Simulation summary

We ran DFT-r2SCAN on B4AlNP4 (R3m) and found that its formation enthalpy is -0.65 eV atom⁻¹.
When spinel CdAl2O4 is calculated with SCAN (remark: doubtful: it includes the strain energy of another functional's geometry), the formation enthalpy is -2.76 eV atom⁻¹. Experiment gives it a formation enthalpy of -1917 kJ/mol (298 K, Kubaschewski's thermochemical tables).